DFT results

Within revTPSS, PdPtSi (F-43m) is found to have a formation energy of -0.67 eV per atom. yttrium scandium aluminum nitride (YSc₂AlN₄) (Cmmm) (+3.6% biaxial strain in the (010) plane) was studied in HSE06, where its calculated smallest direct gap equals 1.284 eV. Na4BaAs2 (R-3m) was studied in r2SCAN, where its volume equals 27.0 Å³ per atom. In experiments on unstrained Ir (Fm-3m), the volume is 14.15 Å³/atom (diffraction). fcc Ir (Fm-3m) (-2.25% uniaxial strain along [111]) was studied in PET-OMAD-S (machine-learned potential), where its volume equals 13.9 Å³ per atom.